Compound & Space group & System & Method & Remark & Result & measured \\
\hline
silver metagermanate & Cmc2$_1$ & at the lattice parameters of Na$_2$GeO$_3$ & PBEsol & - & mean nearest-neighbour distance 1.894 Å; average distance from the Ag site to its 5 nearest neighbors 2.448 Å & - \\
GeSi$_3$O$_8$ & C2/m & - & SCAN & - & calculated E$_{gap}$ 4.6 eV & - \\
CrAuO$_2$ & R$\bar{3}$m & at the lattice parameters of AgCrO$_2$ & WC & - & max. atomic spin moment m$_s$ 2.685 Bohr magnetons & - \\
Zr$_2$LaKO$_6$ & I$\bar{4}$2m & -0.8% equibiaxial strain in (001) & revTPSS & - & calculated E$_g$^dir 3.843 eV & - \\
WMo5 & C2/m & - & LAK & - & cell volume per atom 16 Å^3/atom & - \\
CdCaS$_2$O$_8$ & Amm2 & uniaxial strain ∥ [100]: -1.2% & SevenNet-0 (machine-learned potential) & - & cell volume per atom 13 Å^3/atom & - \\
elpasolite dipotassium sodium hexafluoroaluminate & - & +0.75% equibiaxial strain in (111) & MACE-MPA-0+D3(BJ) (machine-learned potential) & - & E$_{strained}$ − E$_{unstrained}$ 0.431 meV atom⁻¹; average in-plane stress (tensile positive) 0.668 GPa & - \\
Mg2SnGeO6 & R3 & +2% uniaxial strain along [11-20], other dimensions held & SevenNet-0 (machine-learned potential) & - & E$_{strained}$ − E$_{unstrained}$ 3.754 meV atom⁻¹; uniaxial stress σ (positive in tension) 5.462 GPa & - \\
ReMo$_2$ & Fmmm & +2% equibiaxial strain in (001) & PBE & - & average DOS within approximately ±0.2 eV of the Fermi level 0.883 states/eV per atom; Fermi velocity averaged over the Fermi surface 6.539 10⁵ m/s & - \\
VTiBa$_2$O$_6$ & P4/mmm & uniaxial strain ∥ [001]: +3% & r2SCAN & - & average strain perpendicular to the loading direction -0.811 % & - \\
Zn$_3$LuPAs$_2$ & P$\bar{6}$m2 & uniaxial strain ∥ [0001]: +1% & PET-OMAD-S (machine-learned potential) & - & cell volume per atom 25 Å^3/atom & - \\
ZrSiC2 & P63mc & - & HSE06@PBE & - & calculated E$_{gap}$ 1.6 eV & - \\
zinc telluride & P6$_3$mc & -2% equibiaxial strain in (0001) & LDA & - & calculated E$_g$^dir 1.138 eV & unstrained ZnTe (F-43m): band gap = 2.3 eV (bulk) \\
PdAg$_2$O$_2$ & Immm & - & WC & - & lowest optical phonon frequency at Γ (imaginary shown as negative) 33.74 1/cm & - \\
L10 iron palladium & P4/mmm & - & LAK & - & calculated E$_{gap}$ 0.0 eV & - \\
MoW$_2$Si$_6$ & C222 & P = 2.5 GPa & PBEsol & - & cell volume per atom 13 Å^3/atom & - \\
GeBi$_4$Te$_7$ & P$\bar{3}$m1 & -1% equibiaxial strain in (0001) & GFN1-xTB (tight binding) & - & E$_{strained}$ − E$_{unstrained}$ 0.814 meV atom⁻¹; average in-plane stress (tensile positive) -0.495 GPa & - \\
In$_4$P$_3$N & P$\bar{4}$3m & -1.6% equibiaxial strain in (001) & PBE & - & density 5.073 g cm⁻³; mean nearest-neighbour distance 2.369 Å; smallest first-neighbour distance of indium 2.263 Å; longest In bond length in the first coordination shell 2.547 Å; strain perpendicular to the (001) plane 1.743 % & - \\
TaSbO$_5$ & I4mm & - & LDA & doubtful & harmonic average of the effective mass of holes over crystal directions 1.452 m_0 & - \\
Heusler GaMnCo$_2$ & - & - & PBE & - & average DOS within approximately ±0.2 eV of the Fermi level 0.532 states/eV per atom; Fermi velocity averaged over the Fermi surface 1.945 10⁵ m/s; spin polarization ratio near the Fermi energy 75.85 %; max. atomic spin moment m$_s$ 2.665 Bohr magnetons & ordered moment = 3 μB (L21, for Mn) \\
defect chalcopyrite zinc indium telluride & - & +1% equibiaxial strain in (001), other strain components zero & PET-OMAD-S (machine-learned potential) & - & E$_{strained}$ − E$_{unstrained}$ 1.317 meV atom⁻¹; average in-plane stress (tensile positive) 0.612 GPa & - \\
Bi$_3$AlSc$_2$ & P$\bar{6}$m2 & - & vdW-DF-cx & - & formation energy per atom -0.3 eV per atom & - \\
Cd$_4$S$_2$SeTe & R3m & - & PET-OMAD-S (machine-learned potential) & - & lowest optical phonon frequency at Γ (imaginary shown as negative) 26.74 1/cm & - \\
cubic double perovskite barium yttrium tantalate & - & - & PBE & - & static dielectric constant 61 & static permittivity = 37.3 (ceramic, microwave frequency) \\
Sn$_2$HfSSe$_5$ & - & atomically thin sheet, uniaxially strained by +1% along a shortest lattice vector & PBE & doubtful & ionization energy 6.0 eV & - \\
α-cristobalite-like carbon dioxide & - & - & LDA & without LO-TO splitting & maximum zone-center phonon frequency (no LO-TO splitting) 1281 1/cm & CO2 (alpha-CO2 (cubic), Pa-3): highest zone-centre phonon = 2344 cm⁻¹ (film, 65 K, infrared transmission spectroscopy) \\
RuTiSr$_3$O$_7$ & I4mm & -4.5% equibiaxial strain in (110) & PBEsol & - & average DOS within approximately ±0.4 eV of the Fermi level 0.291 states/eV per atom; spin polarization ratio near the Fermi energy 1.05 %; E$_{strained}$ − E$_{unstrained}$ 52.84 meV atom⁻¹; average in-plane stress (tensile positive) -15.81 GPa & - \\
hexagonal cesium magnesium chloride & P6$_3$/mmc & - & LDA & - & harmonic average of the effective mass of holes over crystal directions 1.513 m_0 & - \\
β-silicon nitride & - & uniaxial strain ∥ [1$\bar{1}$00]: -1.2% & GFN1-xTB (tight binding) & - & CBM effective mass 1.29 m_0 & Si3N4 (amorphous): electron mass = 0.5 m_e (film, approximate value) \\
hexagonal GST & P$\bar{3}$m1 & uniaxial strain ∥ [1$\bar{1}$00]: +1% & PBE0@PBE & - & calculated E$_{gap}$ 0.9 eV & unstrained Ge2Sb2Te5 (hexagonal, P-3m1): optical gap = 0.5 eV \\
L12-ordered PdFe$_3$ & - & - & SevenNet-l3i5 (machine-learned potential) & - & formation energy per atom 0.0 eV per atom & - \\
chalcopyrite copper gallium diselenide & I$\bar{4}$2d & -1.5% equibiaxial strain in (001) & PBE & without LO-TO splitting & maximum zone-center phonon frequency (no LO-TO splitting) 236 1/cm & unstrained CuGaSe2 (chalcopyrite, I-42d): highest zone-centre phonon = 273 cm⁻¹ (single crystal, E mode, Raman) \\